DFT results

With HSE06, we obtain for trigonal Ba4SrTa4O15 (space group P-3m1) a V/N of 14.2 Å3/atom.

Calculations on UFeSi (space group Pnma) with r2SCAN yield a V/N of 15.0 Å3/atom. In experiments on it, the volume is 16.23 Å³/atom (diffraction).

With r²SCAN+D3(BJ), we obtain for rhombohedral Hf3S5Te (space group R3) a V/N of 24.2 Å3/atom.

With r²SCAN+rVV10, we obtain for cubic NbRhCuIn (space group F-43m) a V/N of 15.6 Å3/atom.

Calculations on rhombohedral Fe4Ni3 (space group R3m) with EAM (force field) yield a V/N of 11.0 Å3/atom.

With r²SCAN+D3(BJ), we obtain for PdSnS4 (space group P-1) a V/N of 20.5 Å3/atom.

Calculations on tetragonal LaRu2Si2N (space group I4/mmm) with r²SCAN+SOC yield a V/N of 16.0 Å3/atom.

Calculations on rhombohedral CaCu3Si3GeO12 (space group R-3) with B3LYP yield a V/N of 8.8 Å3/atom.

With r2SCAN, we obtain for CuBi2S4 (space group C2/m) a V/N of 22.7 Å3/atom.

Calculations on tetragonal IrFe4Ru4 (space group I4/mmm) with PET-OMat-S (machine-learned potential) yield a V/N of 12.3 Å3/atom.

With MACE-MPA-0 (machine-learned potential), we obtain for orthorhombic Zr3Rh2PdAlIn2 (space group Amm2) a V/N of 18.8 Å3/atom.

With r²SCAN+D3(BJ), we obtain for YBiO4 (space group P2/c) a V/N of 13.0 Å3/atom.

Calculations on monoclinic Al3GaTi2O10 (space group Cm) with PBEsol yield a V/N of 10.4 Å3/atom.

Calculations on Au4Bi4O4Se3S (space group Imm2) with PBEsol yield a V/N of 18.8 Å3/atom.

With HSE06, we obtain for tetragonal Rb3AuI2 (space group I4/mmm) a V/N of 49.9 Å3/atom.

Calculations on monoclinic Ag4SiGeS6 (space group Cm) with HSE06 yield a V/N of 22.1 Å3/atom.

With r2SCAN, we obtain for orthorhombic Zn2PSb3 (space group Cmc21) a V/N of 27.4 Å3/atom.

Calculations on tetragonal Y5AsSb4 (space group I4/mmm) with SevenNet-0 (machine-learned potential) yield a V/N of 29.0 Å3/atom.

With PBEsol, we obtain for Ge5SeS5 (space group P1) a V/N of 19.6 Å3/atom.

With PET-OMat-S+D3(BJ) (machine-learned potential), we obtain for monoclinic W2Mo2S2Te5Se (space group Cm) a V/N of 22.5 Å3/atom.

Calculations on rhombohedral Mo4CoGaSe2S6 (space group R3m) with PET-OMat-S (machine-learned potential) yield a V/N of 18.1 Å3/atom.

With PBEsol, we obtain for Ti2GaSn3 (space group Pm) a V/N of 19.2 Å3/atom.

With PBEsol, we obtain for monoclinic Ti10TaNb (space group C2/m) (remark: doubtful: it relaxed to a cell whose proportions differ from the given one's by over 8%) a V/N of 16.8 Å3/atom.

With r²SCAN+D4, we obtain for Bi2Sb2SeTe5 (space group P2/m) a V/N of 33.2 Å3/atom.

With PET-OMat-S (machine-learned potential), we obtain for cubic Ta4Ni3PtSi4 (space group P-43m) a V/N of 15.8 Å3/atom.

With MACE-MPA-0 (machine-learned potential), we obtain for Hg4Se3S (space group Cm) a V/N of 30.1 Å3/atom.

With PET-OMat-S (machine-learned potential), we obtain for LiGdS2 (space group R-3m) a V/N of 21.1 Å3/atom.

Calculations on monoclinic KMgSbBr2Cl4 (space group C2) with PBEsol yield a V/N of 30.8 Å3/atom.

With PBEsol, we obtain for L21 HfNi2Al a V/N of 13.7 Å3/atom.

With PBEsol, we obtain for orthorhombic PbInGaO4 (space group Imma) a V/N of 13.7 Å3/atom.

Calculations on rhombohedral CoNi3 (space group R-3m) with MACE-MPA-0 (machine-learned potential) yield a V/N of 11.0 Å3/atom.

With PET-OMat-S (machine-learned potential), we obtain for monoclinic PtAg2 (space group P2/m) a V/N of 16.9 Å3/atom.